Calculated properties

When Nb₄C₃N₂ in #12 is calculated with PET-OMat-S (machine-learned potential), the V/N is 12.6 Å3/atom.
When ordered Sn₀.₅Ge₀.₅S₀.₂₅Se₀.₇₅ in #160 is calculated with HSE06, the calculated largest gap near EF is 0.489 eV and the calculated energy gap between occupied and unoccupied states is 0.489 eV.
When the neutral v_{N} defect (site 3 of 8) in ordered Ge₁.₅Si₁.₅N₄ in #6 (periodic cell with 28 atoms) is calculated with PBE (remark: doubtful), the total spin moment per cell is 0.467 μ_B and the maximum spin magnetic moment on a single atom is 0.082 μ_B.
We ran r2SCAN on the (001) face of indium monoarsenide in #205 (11.1 Å thick film) and found that its calculated Eg is 0.62 eV. As measured, bulk InAs (zinc blende, F-43m) has a band gap of 0.42 eV.
We ran PET-OMat-S (machine-learned potential) on Mg₃Li₂As₂Se in #123 and found that its enthalpy of formation is -0.69 eV/atom.
When Ti substituting for Nb in HfNbC2 in R-3m (1 in 7) is calculated with PBEsol, the substitutional energy is -0.46 eV.
When the neutral v_{Mo} defect in A15 trimolybdenum silicide in #223 (silicon-rich, 32 atoms/cell) is calculated with LDA (remark: doubtful: it includes the strain energy of another functional's geometry), the defect formation enthalpy ΔHf is 2.42 eV.
We ran PBEsol on a neutral O vacancy (site 1 of 4) in Ba3HfZr2O9 in P2/m (30-atom cell, from the pure elements) and found that its defect formation enthalpy ΔHf is 6.78 eV.
When the (001) surface of IrS2 in Pa-3 (8.5 Å film) is calculated with PBE, the workfunction is 5.00 eV.
We ran SevenNet-l3i5 (machine-learned potential) on the Br_{I} defect in gamma-copper monoiodide (sublattice concentration 1/16) and found that its substitutional energy is -0.08 eV.
We ran r2SCAN on MgAl2O4 spinel in Fd-3m (remark: doubtful: it includes the strain energy of another functional's geometry) and found that its enthalpy of formation is -3.31 eV/atom. In the lab, MgAl2O4 (Fd-3m) shows a formation enthalpy of -2299.9 kJ/mol (298 K).
When the As_{Ge} defect (site 2 of 5) in ordered Sn₀.₁₂₅Ge₀.₈₇₅ in #38 (3.57% As substitution) is calculated with r2SCAN, the unit-cell parameter a is 4.112 Å, the lattice constant b is 8.215 Å, the lattice constant c is 11.65 Å, the average of the 4 shortest interatomic distances from the doping site is 2.551 Å and the relative change in mean atomic volume is 1.008 %.
When Nb₂AlScO₈ in #21 is calculated with PBEsol, the enthalpy of mixing ΔH_mix from the I-4m2 end members AlNbO₄ and ScNbO₄ is 13.90 meV per atom.
When the (001) face of elemental silicon-I (9.5 Å film with H-terminated surfaces) is calculated with PBE, the calculated Eg is 1.32 eV. Measurements on bulk Si (diamond structure, Fd-3m) find a band gap of 1.12 eV.
When the (001) face of diamond-cubic germanium in #227 (12.8 Å film with H-terminated surfaces) is calculated with PBE, the ionization potential is 4.65 eV.
We ran PBE on ferroelectric LiTaO3 in R3c and found that its V/N is 10.8 Å3/atom. Experiment gives LiTaO3 (R3c) a volume of 10.57 Å³/atom (293 K, diffraction).
We ran HSE06@PBE on the (11-20) face of ordered Ga₀.₅Al₀.₅As in #156 (4.0 Å thick film) and found that its calculated Eg is 2.60 eV.
We ran PBE on the Pb_{Sb} defect in NbGeSb in #129 (sublattice concentration 1/8) (remark: doubtful: it includes the strain energy of another functional's geometry) and found that its substitutional energy is 0.89 eV.
When V substituting for Zr in Ba2ZrSnO6 in Fm-3m (1 in 4) is calculated with RPBE, the total spin moment per cell is 1 μ_B and the maximum spin magnetic moment on a single atom is 1.017 μ_B.
We ran MACE-MPA-0 (machine-learned potential) on vacancy-ordered double perovskite cesium chlorostannate and found that its V/N is 34.6 Å3/atom. When it is measured, the volume is 30.77 Å³/atom (diffraction).
We ran SevenNet-l3i5 (machine-learned potential) on a neutral H interstitial in IrO2 in P42/mnm (24-atom cell, O-rich) and found that its defect formation enthalpy ΔHf is -0.11 eV.
We ran PBEsol on WCo3 in Pmmm and found that its V/N is 11.5 Å3/atom. In experiments on WCo3 (P63/mmc), the volume is 11.69 Å³/atom (diffraction).
We ran LDA on the (11-20) face of SnPbSb₂ in #160 (8.3 Å thick film) and found that its average distance from each atom to its closest neighbor is 2.886 Å, its distance between the top and bottom atomic planes of the slab is 8.136 Å and its smallest interatomic separation is 2.814 Å.
When Bi substituting for Mg in perovskite KMgF3 in Pm-3m (12.5% Bi) is calculated with PBEsol, the total spin moment per cell is 1 μ_B.